Computed values

r2SCAN+rVV10 gives InGeS (R-3m) an E$_f$ of -0.46 eV per atom.
DFT-HSE06 predicts that rhombohedral La$_3$Au$_3$BiSb$_3$ (lanthanum gold bismuth antimonide) (R3c, #161) has a magnetic moment per atom of 0.00 μB/atom.
DFT-r2SCAN gives orthorhombic intermetallic Ca$_3$Pd$_3$Al (Cmcm, #63) a volume per atom of 22.3 A^3/atom.
DFT-r2SCAN predicts that orthorhombic LiTiO(PO$_4$) has a volume per atom of 10.7 A^3/atom. In experiments on it, the volume is 10.67 Å³/atom (diffraction).
phonons at Γ and the response to a field (r2SCAN) predicts that tetragonal Hf$_4$Zr$_6$Rh$_9$AuSn$_2$Bi$_8$ (P-4, #81) (temperature: 900, bands: hse06, carriers: electrons, doping: 19) has an ε$_s$ (AMSET input) of 24.4 and an effective polar optical phonon energy of 26 meV.
r2SCANh gives rhombohedral PbTiO$_3$ (lead titanium oxide) (R3m, #160) a calculated minimum direct band gap of 3.47 eV, a calculated electronic band gap E$_g$ with SOC included of 3.31 eV, a density of 8.08 g/cm³ and an energy relative to competing phases of 13 meV/atom. As measured, PbTiO3 (tetragonal, P4mm) has a density of 7.999 g/cm³ (single crystal).
the bands' velocities (r2SCAN, with PBEsol's spin-orbit correction) gives hexagonal Hf$_3$AlB$_8$ (hafnium aluminum boride) (P6/mmm, #191) (spin-orbit: if heavy) a plasma frequency (r2SCAN, with any SOC correction) of 3.95 eV.
DFT-r2SCAN predicts that orthorhombic Ac$_2$BeO$_4$ (actinium beryllium oxide) (Pnma, #62) has a magnetic moment per atom of 0.00 μB/atom.
Meep, on r2SCAN with the gap of HSE06 predicts that tetragonal Ni$_2$ThSe$_4$ (nickel thorium selenide) (I4$_1$/a, #88) has a wire grid polarizer contrast ratio at 248 nm of 50.4 dB and a wire-grid polarizer transmittance at 248 nm of 41 %.
HSEsol gives trigonal CuSbTe$_2$ (P3m1, #156) an E$_f$ of -0.12 eV per atom.
DFT-r2SCAN predicts that rhombohedral MgAlPS (R3m, #160) has a clamped-ion permittivity ε$_∞$ computed with the r2SCAN functional of 5.43.
r2SCAN+rVV10 predicts that orthorhombic Ba$_2$TbInSe$_5$ (barium terbium indium selenide) (Cmc2$_1$, #36) (remark: 4f moments left out) has a magnetic moment per atom of 0.00 μB/atom.
DFT-r2SCAN predicts that a (010) slab of orthorhombic ZnHfN$_2$ (zinc hafnium nitride) (Pna2$_1$, #33) has a surface energy σ of 1.80 J m⁻².
DFT-r2SCAN predicts that monoclinic CsInSb$_4$ (cesium indium antimonide) (C2, #5) has a bulk modulus B of 14 GPa.
optB86b-vdW gives rhombohedral PdTe$_2$ (palladium telluride) (R-3m, #166) an E$_f$ of -0.26 eV per atom. When PdTe2 (P-3m1) is measured, the formation enthalpy is -75.75 kJ/mol, or -0.2617 eV/atom (298.15 K, solution calorimetry).
DFT-r2SCAN gives a (11-23) slab of rhombohedral YAl$_3$Ge$_3$ (yttrium aluminum germanide) (R-3, #148) a work function φ of 3.91 eV.
Boltzmann equation in r2SCAN gives orthorhombic Sn$_7$Ir$_3$O$_{20}$ (tin iridium oxide) (Cmmm, #65) (temperature: 300) a mean phonon Γ/ω at 300 K (r2SCAN BTE) of 0.67 % and a fractional contribution of intermode tunnelling to κ$_{ph}$ at T = 300 K from the phonon Boltzmann equation in r2SCAN of 2.81 %.
DFT-r2SCAN predicts that monoclinic Ca$_4$SnTe$_5$ (calcium tin telluride) (C2/m, #12) has an E$_f$ of -1.57 eV per atom.
DFT-r2SCAN gives the cubic intermetallic ScFeCo$_2$ (331) surface (Fm-3m, #225) a surface energy σ of 2.14 J m⁻².
DFT-PBEsol gives hexagonal Sc$_4$Si$_7$ (scandium silicide) (P-6m2, #187) a bulk modulus B of 104 GPa.
DFT-r2SCAN gives the rhombohedral ordered LiIn$_{0.5}$Al$_{0.5}$ (01-12) surface (R-3m, #166) a work function φ of 3.17 eV.
r2SCAN+rVV10 gives hexagonal HgTaHS$_2$ (P-6m2, #187) a density of 8.31 g/cm³, an energy relative to competing phases of 24 meV/atom and an E$_{coh}$ of 4.30 eV per atom.
Boltzmann equation in r2SCAN+U predicts that orthorhombic InMoO$_4$ (indium molybdenum oxide) (Cmmm, #65) has an off-diagonal share of the phonon thermal conductivity at 300 K in an r2SCAN+U BTE calculation of 2.35 % and a mean relative phonon linewidth at 300 K (r2SCAN+U) of 2.3 %.
r2SCAN+U gives monoclinic Cs$_3$NiO$_3$ (cesium nickel oxide) (P2$_1$/c, #14) a calculated electronic band gap of 1.46 eV.